{"compound": "AgCu5 intermetallic", "space_group": "P-62m, #189", "method": "PBEsol", "cell volume per atom [Å³ per atom]": 12}
{"compound": "C1 Se2 Ti6", "space_group": "C2/m, #12", "system": "-3.6% equibiaxial strain in (001)", "method": "SevenNet-l3i5 (machine-learned potential)", "E(ε) − E(0) [meV/atom]": 21.75, "mean in-plane stress σ_∥ (positive = tensile) [GPa]": -6.361}
{"compound": "Fe2Pd intermetallic", "space_group": "P-3m1, #164", "system": "with the lattice vectors of Fe2Ni", "method": "r2SCAN", "calculated bandgap [eV]": 0.0}
{"compound": "Al3 As2 Ga5 P6", "space_group": "Cm, #8", "method": "PET-OMat-S (machine-learned potential)", "ΔE_f [eV/atom]": -0.5}
{"compound": "TiW2Ge2", "space_group": "P4/mbm", "method": "TM", "remark": "doubtful: it includes the strain energy of another functional's geometry", "ΔE_f [eV/atom]": -0.1}
{"compound": "ReCoIn", "space_group": "I4mm", "system": "on the lattice of MnCoIn", "method": "HISS", "calculated bandgap [eV]": 0.0}
{"compound": "Bi3 Br1 O4", "space_group": "P4/mmm, #123", "method": "r2SCAN", "bulk elastic modulus [GPa]": 69}
{"compound": "RhCoHgAl intermetallic", "space_group": "F-43m, #216", "method": "r2SCAN", "remark": "doubtful", "Poisson's ratio ν_H in the Hill approximation": 0.411, "aggregate compressional wave velocity V_P [km/s]": 4.164, "isotropic aggregate V_S [km/s]": 1.617, "θ_D from elastic constants [K]": 222.0}
{"compound": "indium gallium sulfide InGaS3", "space_group": "P61, #169", "system": "-2% equibiaxial strain in (0001)", "method": "r2SCAN", "calculated bandgap [eV]": 2.7, "lab value": "unstrained InGaS3 (P61): band gap = 2.73 eV (imaging spectroscopic ellipsometry)"}
{"compound": "Nb2Ni intermetallic", "space_group": "Fmmm, #69", "method": "rVV10", "cell volume per atom [Å³ per atom]": 16}
{"compound": "iron manganese oxide FeMnO3", "space_group": "P21/m, #11", "system": "at 8 GPa", "method": "PBEsol", "cell volume per atom [Å³ per atom]": 10}
{"compound": "Cd1 Pb2 S1 Se2", "space_group": "I4mm, #107", "system": "+0.8% equibiaxial strain in (001)", "method": "HSE06", "calculated bandgap [eV]": 0.6}
{"compound": "MgLa2CrO6", "space_group": "R-3", "system": "+0.8% biaxial strain in the (0001) plane", "method": "r2SCAN", "strain perpendicular to the (0001) plane [%]": -0.537}
{"compound": "S4 Sn3 Te4 Ti1", "space_group": "C2, #5", "method": "r2SCAN", "ΔE_f [eV/atom]": -0.5}
{"compound": "CrRhPtPd", "space_group": "P4mm", "system": "-3% biaxial strain in the (100) plane", "method": "MACE-MPA-0 (machine-learned potential)", "cell volume per atom [Å³ per atom]": 14}
{"compound": "HfFeMg4", "space_group": "F-43m", "method": "HSE06", "remark": "not the ground state", "largest single-site spin moment (m_max) [μ_B]": 3.380}
{"compound": "Ca3 O8 P2", "space_group": "Cmce, #64", "method": "PET-OMat-S (machine-learned potential)", "bulk elastic modulus [GPa]": 88, "lab value": "Ca3 O8 P2 (R-3m): bulk modulus = 100.2 GPa (powder, 300 K, synchrotron XRD in diamond-anvil cell to 40 GPa)"}
{"compound": "Hg4 Se1 Te5 Zn2", "space_group": "Cm, #8", "method": "HSE06", "calculated bandgap [eV]": 0.4}
{"compound": "C2 N4 O4 S3", "space_group": "C2/c, #15", "system": "at 3 GPa", "method": "DSH", "calculated minimum direct energy gap [eV]": 3.510}
{"compound": "MoCo4Al5 intermetallic", "space_group": "P4/mmm, #123", "system": "-2.4% equibiaxial strain in (001)", "method": "PBEsol", "cell volume per atom [Å³ per atom]": 12}
{"compound": "copper manganese iodide Cu2MnI4", "space_group": "Fmm2, #42", "method": "r2SCAN", "m_h* (harmonic average over directions) [mₑ]": 0.828, "largest single-site spin moment (m_max) [μ_B]": 4.402}
{"compound": "Ba1 F1 Ge1 Sc1", "space_group": "P4/nmm, #129", "system": "with the lattice vectors of BaScSiF", "method": "SevenNet-0 (machine-learned potential)", "elastic constant C44 [GPa]": 29.66, "Poisson's ratio ν_H in the Hill approximation": 0.345, "aggregate compressional wave velocity V_P [km/s]": 4.314, "isotropic aggregate V_S [km/s]": 2.098, "θ_D from elastic constants [K]": 241.1}
{"compound": "zirconium titanium cobalt silicide Zr2TiCo2Si3", "space_group": "Cmc21, #36", "system": "-1% equibiaxial strain in (001)", "method": "r2SCAN+SOC", "electronic DOS in a window of about ±0.4 eV centered on the Fermi energy [states/eV per atom]": 0.724}
{"compound": "IrCo5Ni4 intermetallic", "space_group": "P3m1, #156", "method": "PBEsol", "a [Å]": 2.520, "cell length c [Å]": 19.94, "density [g/cc]": 10.93, "avg. NN distance r_NN [Å]": 2.437, "minimum distance from Co to its nearest neighbors [Å]": 2.413, "distance from Co to its farthest first-shell neighbor [Å]": 2.565}